PBEsol+D3 run on Ge₂HgMgP₄ (I4̄, tetragonal) (remark: doubtful) finished: electron band mass = 0.12 m_e
SevenNet-0 (machine-learned potential) run on AuPtTi (I4mm, tetragonal) finished: bulk modulus B_0 = 157 GPa
SCAN run on HfGeO₄ (hafnium germanate) (P4̄m2, tetragonal) (remark: doubtful: it includes the strain energy of another functional's geometry) finished: ΔE_f = -2.63 eV per atom
r²SCAN run on Cd₂S₂SeTeZn₂ (P4/mmm, tetragonal) finished: ΔE_f = -0.43 eV per atom
r²SCAN run on RaBi2O6 (P-31m) finished: Θ_D (elastic) = 256.0 K
r²SCAN run on Mn₃MoTe₄ (P4̄3m, cubic) (remark: doubtful) finished: ΔE_f = -0.35 eV per atom
optB88-vdW run on CdCs₂Se₃SnTe (Cm, monoclinic), lattice parameters set to Cs₂ZnSnTeSe₃ values finished: hole conductivity effective mass (directional harmonic mean) = 0.591 m_e
PBEsol run on CsI₄MgRb (Cmcm, orthorhombic) finished: maximum phonon frequency at Γ (simulation cell) = 228.4 cm-1, energy relative to the I4mm ordering = 0.453 meV atom⁻¹
PBEsol run on Cd₄O₈SiSn (P3m1, trigonal) finished: theoretical E_g^dir = 0.749 eV
rev-vdW-DF2 run on rhombohedral graphite (carbon) (R3̄m, rhombohedral), under 4 GPa pressure finished: mean atomic volume = 8.1 Å3/atom [observed: C (R-3m) at ambient pressure: volume = 8.74 Å³/atom (diffraction)]
PBEsol run on Ru₃W (Pm3̄m, cubic) finished: DOS near E_F (about ±0.2 eV) = 0.867 states/eV per atom, mean magnitude of the group velocity on the Fermi surface = 5.044 10⁵ m/s
r²SCAN run on As₃Fe₂Pt₂SbZr₄ (C2, monoclinic), -4.5% isotropic strain within the (100) plane finished: hole conductivity effective mass (directional harmonic mean) = 1.521 m_e, strain-induced change in total energy = 66.90 meV atom⁻¹, mean in-plane stress σ_∥ (positive = tensile) = -13.34 GPa
MACE-MPA-0 (machine-learned potential) run on CrHf₂Si₆ (C222, orthorhombic) finished: mean atomic volume = 14.9 Å3/atom
HSE06 run on TiMo3 (Fm-3m) finished: DOS near E_F (about ±0.2 eV) = 0.654 states/eV per atom, mean magnitude of the group velocity on the Fermi surface = 6.801 10⁵ m/s
LAK run on GeSi₃Ti₃Zr (Pm, monoclinic), applied [100]–[010] shear of +1.8% finished: DOS near E_F (about ±0.2 eV) = 0.346 states/eV per atom
rMS-RPBEl run on Al₄As₃In₂N₃ (P3m1, trigonal), applied [0001]–[11̄00] shear of +3% finished: theoretical band gap = 0.00 eV
PBEsol run on NaNbO3 (Pm-3m), at 2 GPa (remark: doubtful) finished: hole conductivity effective mass (directional harmonic mean) = 1.580 m_e
r²SCAN+rVV10 run on Al₂CoCu₆Ru₃ (Cm, monoclinic) (remark: doubtful: it includes the strain energy of another functional's geometry) finished: ΔE_f = -0.05 eV per atom
PBEsol run on AuRuTi₄ (P4/mmm, tetragonal) finished: ΔE_f = -0.44 eV per atom
HSE06 run on MoCr4Ga (F-43m) finished: ΔE_f = 0.74 eV per atom
DD-RSH-CAM run on MgZnTe2 (Pmn21), +2% uniaxial strain along [100] finished: theoretical E_g^dir = 2.788 eV
SevenNet-l3i5 (machine-learned potential) run on Ag₃AlNi₃ (R3m, rhombohedral) finished: lowest Γ-point phonon frequency excluding acoustic modes (imaginary reported as negative) = 31.50 cm-1
Stillinger-Weber (force field) run on Hg₂S₇Zn₅ (I4̄m2, tetragonal), -3% isotropic strain within the (001) plane finished: strain-induced change in total energy = 9.077 meV atom⁻¹, mean in-plane stress σ_∥ (positive = tensile) = -2.161 GPa
rVV10 run on PtS₄Zr (P2/m, monoclinic), uniaxially strained by -1% along [001] finished: mean atomic volume = 21.0 Å3/atom
MACE-MPA-0 (machine-learned potential) run on ZrGeO₄ (zirconium germanate) (Cm, monoclinic) finished: mean atomic volume = 13.5 Å3/atom [observed: ZrGeO4 (I41/a): volume = 10.41 Å³/atom (diffraction)]
MS-PBEl run on Na₂NiO₄Sn (P2/m, monoclinic), up-up-down spin configuration finished: net magnetization = 0.08 μB/atom
AM05 run on Ag₂GaIn₆ (P3̄m1, trigonal), lattice parameters set to Mg₆Ag₂Ga values finished: DOS near E_F (about ±0.2 eV) = 0.333 states/eV per atom
r²SCAN run on BeGeP₄SnZn (Ama2, orthorhombic) (remark: doubtful: the gap is so narrow that the bands may be inverted) finished: electron band mass = 0.12 m_e
LC-ωPBE run on CsGeIO₆ (P312, trigonal) finished: theoretical band gap = 10.13 eV
LDA run on C₃H₆N₈ (P1̄, triclinic) (remark: doubtful) finished: electron band mass = 4.35 m_e
LDA run on As₂Sc₃Se (P3̄m1, trigonal) finished: DOS near E_F (about ±0.2 eV) = 0.283 states/eV per atom
MACE-MPA-0 (machine-learned potential) run on AgCoCuW (F4̄3m, cubic) (remark: without LO-TO splitting) finished: top zone-centre optical mode = 187 cm-1